First-principles data

Calculations on β-yttrium disilicate (space group #12) (temperature: 300) with r²SCAN yield a r2SCAN BTE lattice thermal conductivity along c at 300 K of 8.38 W/(m K) and a r2SCAN lattice thermal conductivity to linear CTE ratio κL/α at 300 K of 4.92 MW/m. As measured, it has a thermal conductivity of 5.4 W/(m K) (295 K).